compound  space group  system  method  remark  result  lab value
monoclinic VCuI2F  No. 12  pressure: 6 GPa  rev-vdW-DF2+U  -  net moment 0.00 μB per atom  -
LiF  Fm-3m  -  PBE+D3  without LO-TO splitting  top optical phonon 308 cm⁻¹  highest zone-centre phonon 305.2 cm⁻¹
GaBPSb  Pmm2  -  DFT (LDA)  -  density of states within about 0.2 eV of the Fermi level 0.302 states/eV per atom; mean Fermi velocity 8.108 10⁵ m/s  -
GaTe  -  2D form  DFT-PBEsol  -  ionization potential 5.36 eV  -
hexagonal BN  -  -  GW (G₀W₀@LDA)  -  calculated smallest direct gap 4.984 eV  BN (hexagonal layered, P63/mmc): smallest direct gap 6.36 eV (film, 300 K, photocurrent excitation spectroscopy)
WMoS2Se2  P-3m1  -  PBE+D3(BJ)  -  energy of formation -0.79 eV per atom  -
orthorhombic SnS  No. 62  (010) biaxial strain, ε = -1.6%  GW (G₀W₀@PBE)  -  calculated smallest direct gap 0.903 eV  unstrained SnS (Pnma): smallest direct gap 1.23 eV (20 K, photoreflectance)
trigonal Ga2AlN3  No. 156  pressure: 3 GPa  DFT-PBEsol  -  hole mass (harmonic mean over directions) 0.614 m_e  -
orthorhombic Si7Ge3Sn4  No. 44  under uniaxial strain of +1.5% in the [010] direction  DFT (r2SCAN)  -  density of states within about 0.4 eV of the Fermi level 0.067 states/eV per atom; energy relative to the unstrained cell 2.003 meV/atom; uniaxial stress, positive in tension 1.731 GPa  -
monoclinic ScAlO3  No. 12  (001) biaxial strain, ε = -0.8%  rigid-ion Morse (force field)  -  volume 10.8 Å³ per atom  unstrained ScAlO3 (Pnma): volume 9.30 Å³/atom (293 K, diffraction)
rhombohedral ordered Mg0.625Zn0.375O  No. 160  (0001) biaxial strain, ε = -2.25%  PBE+D3  -  calculated band gap 2.68 eV  -
orthorhombic SrSc2HfO6  No. 26  -  MACE-MPA-0 (machine-learned potential)  without LO-TO splitting  top optical phonon 658 cm⁻¹  -
LuYAl2O6  P-3m1  -  DFT-PBEsol  doubtful  shear modulus (Hill average) 92.61 GPa; Young's modulus (Hill average) 239.2 GPa; elastic constant C11 281.9 GPa; elastic constant C12 128.6 GPa; elastic constant C13 153.4 GPa; elastic constant C33 290.5 GPa  -
rock-salt VN  No. 225  -  DFT-PBEsol  -  volume 8.5 Å³ per atom  volume 8.82 Å³/atom (293 K, diffraction)
theophrastite (H2NiO2)  -  -  r²SCAN+rVV10  without LO-TO splitting  top optical phonon 3753 cm⁻¹  highest zone-centre phonon 3636 cm⁻¹ (beta, brucite type, powder, 300 K, FTIR transmission)
Na2S  Pnma  -  DFT-PBEsol  -  density 2.051 g/cm³; mean distance to the nearest neighbour 2.773 Å; lattice constant a 7.081 Å; lattice constant b 4.281 Å; lattice constant c 8.338 Å; mean distance from the Na site to its first shell of neighbours 2.821 Å  Na2S (Fm-3m): density 1.856 g/cm³ (293 K)
orthorhombic AsSbSeTe2  No. 44  -  DFT-PBEsol  -  energy of formation 0.04 eV per atom  -
orthorhombic AlB7N8  No. 25  -  GFN1-xTB (tight binding)  doubtful: it relaxed to a cell whose proportions differ from the given one's by over 8%  hole mass (harmonic mean over directions) 1.524 m_e  -
VOBr  -  2D form, +1% in-plane biaxial strain  DFT-PBEsol  -  mean distance to the nearest neighbour 2.143 Å; height between the outermost atoms 5.186 Å; shortest distance from V to its first shell of neighbours 1.966 Å; longest distance from V to its first shell of neighbours 2.076 Å  -
YAlN2  R-3m  -  DFT-PBE  -  hole mass (harmonic mean over directions) 0.444 m_e; shear modulus (Hill average) 87.39 GPa; Young's modulus (Hill average) 226.6 GPa; elastic constant C11 328.2 GPa; elastic constant C12 133.4 GPa  -
IrCo2Ni  P-6m2  -  PET-OMat-S (machine-learned potential)  -  volume 12.1 Å³ per atom  -
rhombohedral ordered CdSe0.5Te0.5  No. 160  -  DFT (r2SCAN)  -  volume 31.8 Å³ per atom  -
orthorhombic Al2AsPO8  No. 16  (100) biaxial strain, ε = -1.6%  PBE+D3(BJ)  -  mean electron mass 0.66 electron masses  -
orthorhombic MgGePb2N4  No. 40  -  PET-OMat-S (machine-learned potential)  -  energy of formation 0.18 eV per atom  -
monoclinic PtPdGeSi  No. 11  (100) biaxial strain, ε = -0.5%  DFT (r2SCAN)  -  longest distance from Si to its first shell of neighbours 2.585 Å; strain normal to the (100) plane 0.502 %  -
monoclinic Al6N5P  No. 8  -  DFT (r2SCAN)  doubtful  hole mass (harmonic mean over directions) 0.414 m_e  -
LaRhGa3  I4mm  -  DFT (r2SCAN)  -  density 7.579 g/cm³; mean distance to the nearest neighbour 2.617 Å; lattice constant a 4.331 Å; lattice constant c 10.53 Å; mean distance from the Ga site to its first shell of neighbours 2.610 Å  -
TlTaO4  Cmc21  +1.6% biaxial strain in the (001) plane, other dimensions held  DFT-PBE  -  energy relative to the unstrained cell 5.925 meV/atom; mean in-plane stress, positive in tension 4.343 GPa  -
SnBiSbTe4  -  sheet  PW91  doubtful: it includes the strain energy of another functional's geometry  energy of formation -0.20 eV per atom  -
orthorhombic ordered W0.5Mo0.5N  No. 44  under uniaxial strain of +1% in the [100] direction  DFT (r2SCAN)  -  calculated band gap 0.00 eV  -
tetragonal ordered BaZr0.5Ti0.5O3  No. 123  (110) biaxial strain, ε = -2%  DFT (r2SCAN)  doubtful  hole mass (harmonic mean over directions) 1.344 m_e  -
NiGe2  Cmce  -1% biaxial strain in the (001) plane  SevenNet-0 (machine-learned potential)  -  energy relative to the unstrained cell 1.246 meV/atom; mean in-plane stress, positive in tension -1.312 GPa  -